Simulation summary

| formula | space group | system | method | result | observed |
|---|---|---|---|---|---|
| BaPbSn2O6 | I4mm | on the lattice of BaPbTi2O6 | PBEsol | electron effective mass m* 0.27 mₑ | - |
| scandium monobismuthide | Fm-3m | on the lattice of ScSb | PBE | DOS within ~0.2 eV of EF 0.191 states/eV per atom; average Fermi velocity 7.006 10⁵ m/s | - |
| rubidium aluminate | Fd-3m | +1.6% biaxial strain in the (111) plane | HSE06@PBE | calculated energy gap 4.89 eV | - |
| delafossite copper indium oxide | R-3m | -2% uniaxial strain along [0001] | PET-OMat-S+D3(BJ) (machine-learned potential) | average volume per atom 13.9 Å³/atom | unstrained CuInO2 (R-3m): volume = 13.60 Å³/atom (diffraction) |
| TaNi3 | I4/mmm | on the lattice of TaPd3 | rev-vdW-DF2 | net magnetization 0.00 μB per atom | - |
| ordered Hf0.5Ti0.5WO4 | Cmmm | +0.5% uniaxial strain along [001] | r2SCAN | longest Hf bond length in the first coordination shell 2.139 angstrom; average strain perpendicular to the loading direction -0.149 % | - |
| BiTaSe4 | - | ultrathin sheet, +1% uniaxial strain in its plane, at right angles to a shortest lattice vector, other dimensions held | PBEsol | DOS within ~0.2 eV of EF 0.292 states/eV per atom; strain energy Es 0.789 meV per atom; uniaxial stress (tension positive) 0.660 N/m | - |
| GaAl2As3 | I-4m2 | - | PET-OMat-S (machine-learned potential) | GH 39.66 GPa; E_VRH 98.68 GPa | - |
| orthorhombic yttrium monoaluminate | - | - | PBEsol | average volume per atom 10.1 Å³/atom | YAlO3 (P63/mmc): volume = 12.34 Å³/atom (diffraction) |
| AuScHf2O6 | Pmm2 | - | LDA | hole conductivity effective mass (directional harmonic mean) 1.872 mₑ | - |
| GeSi5C5Sn | Pm | -2% biaxial strain in the (001) plane | PBEsol | longest Ge bond length in the first coordination shell 2.483 angstrom; out-of-plane strain normal to (001) 1.246 % | - |
| ordered As2S1.5Te1.5 | Immm | at 2 GPa | LDA | DOS within ~0.2 eV of EF 0.485 states/eV per atom | - |